First-principles data

We ran r2SCAN meta-GGA on SrHf4N5 (space group I4/m) and found that its magnetic moment is 0.00 μB per atom. We ran r2SCAN meta-GGA on ScHf2Ir3 (space group P4/mmm) and found that its magnetic moment is 0.00 μB per atom. When Mg2Zn11 (space group Pm-3) is calculated with r2SCAN+rVV10, the magnetic moment is 0.00 μB per atom. When Au2CdBi (space group P4/mmm) is calculated with r2SCAN meta-GGA, the magnetic moment is 0.00 μB per atom. We ran r2SCAN meta-GGA on K2TeO4 (space group P21/c) and found that its magnetic moment is 0.00 μB per atom. When Y12Bi3SbO28 (space group C2/m) is calculated with r2SCANh, the magnetic moment is 0.00 μB per atom. When Sr2MnSi2O7 (space group P-421m) is calculated with HSE06 hybrid DFT, the magnetic moment is 0.00 μB per atom. When NaGdGeO4 (space group Pnma) is calculated with r2SCAN+rVV10 (remark: the magnetic order is undecided), the magnetic moment is 0.00 μB per atom. When it is measured, the saturation moment per atom is 1.01 μB (polycrystal, in a saturating field, 0.4 K, saturation magnetisation in fields up to 7 T). We ran r2SCAN meta-GGA on Y3Rh2Au3 (space group P-62m) and found that its magnetic moment is 0.00 μB per atom. When L12 La3In is calculated with r2SCAN+rVV10 (remark: the magnetic order is undecided), the magnetic moment is 0.17 μB per atom. We ran r2SCAN meta-GGA on HfGe (space group Immm) and found that its magnetic moment is 0.00 μB per atom. We ran r2SCAN meta-GGA on LiMoO2(PO4) (space group Pna21) and found that its magnetic moment is 0.00 μB per atom. We ran r2SCAN meta-GGA on Y3SnSe2 (space group C2/m) and found that its magnetic moment is 0.00 μB per atom. When CaNiRuGe2 (space group I-4m2) is calculated with r2SCAN meta-GGA, the magnetic moment is 0.00 μB per atom. We ran r2SCAN meta-GGA on TcFe5Al4 (space group P4/mmm) and found that its magnetic moment is 0.00 μB per atom. We ran HSE06 hybrid DFT on orthorhombic Sc2Mo3O12 and found that its magnetic moment is 0.00 μB per atom.